Calculated properties

wolframite-type GaTaO4 [P2/c] (+2% (010) biaxial strain, out-of-plane dimension fixed) was studied in AM05, where its calculated smallest valence-to-conduction band gap at the same k-point equals 3.393 eV. Within DD-RSH-CAM, Cs2 H6 Pd1 [Fm-3m] is found to have a calculated smallest valence-to-conduction band gap at the same k-point of 6.142 eV. Al3 As5 B1 In1 [R3m] was studied in B3LYP, where its calculated smallest valence-to-conduction band gap at the same k-point equals 0.713 eV. LaYScAlO6 [R3] (-0.5% uniaxial strain along [11-20]) was studied in HSE06, where its calculated smallest valence-to-conduction band gap at the same k-point equals 6.085 eV. Within GW (G0W0 from r2SCAN), Cd3 K1 Li1 O4 [Cm] is found to have a calculated smallest valence-to-conduction band gap at the same k-point of 1.871 eV. Ga6Al2Se5S3 [P3m1] (at 1 GPa) was studied in CAM-B3LYP, where its calculated smallest valence-to-conduction band gap at the same k-point equals 4.931 eV. Ba1 Bi1 Na1 O6 Ti1 [F-43m] (+1% (001) biaxial strain, out-of-plane dimension fixed) was studied in DD-RSH-CAM, where its calculated smallest valence-to-conduction band gap at the same k-point equals 2.951 eV. Hg2SnGeSb3P [P1] (at 4 GPa) was studied in HSE06 (remark: doubtful), where its calculated smallest valence-to-conduction band gap at the same k-point equals 0.543 eV. ordered AlP0.2Sb0.8 [R3m] (+1.5% (0001) biaxial strain, out-of-plane dimension fixed) was studied in HSE12, where its calculated smallest valence-to-conduction band gap at the same k-point equals 1.083 eV. Within r²SCAN, Ba1 Lu2 O6 Sr2 [I4/mmm] (lattice parameters set to BaSr2Sc2O6 values) is found to have a calculated smallest valence-to-conduction band gap at the same k-point of 2.942 eV. Within PBEsol, Be1 Hg1 Se4 Zn2 [R3m] (+3% strain applied along the [0001] axis) is found to have a calculated smallest valence-to-conduction band gap at the same k-point of 0.157 eV. Be1 Te5 Zn4 [I-4] was studied in DD-PBE0, where its calculated smallest valence-to-conduction band gap at the same k-point equals 2.472 eV. SrTe3 [P-421m] was studied in r2SCANh, where its calculated smallest valence-to-conduction band gap at the same k-point equals 1.618 eV. Within AM05, LiNb13O33 [C2/m] (+2.25% shear strain between [100] and [010]) (remark: doubtful: the cells may differ in a second way, such as a distortion that only some of them made, so their differences needn't come from the stated change) is found to have a calculated smallest valence-to-conduction band gap at the same k-point of 2.345 eV. When RbTiPO5 (Pna21) is measured, the optical gap is 3.22 eV (along c, polarized transmission). RbTiPO5 [Pna21] was studied in HSE06, where its calculated smallest valence-to-conduction band gap at the same k-point equals 4.824 eV. CdZrF6 [P-31c] (-1.5% biaxial strain in the (0001) plane) was studied in HSE06, where its calculated smallest valence-to-conduction band gap at the same k-point equals 8.126 eV.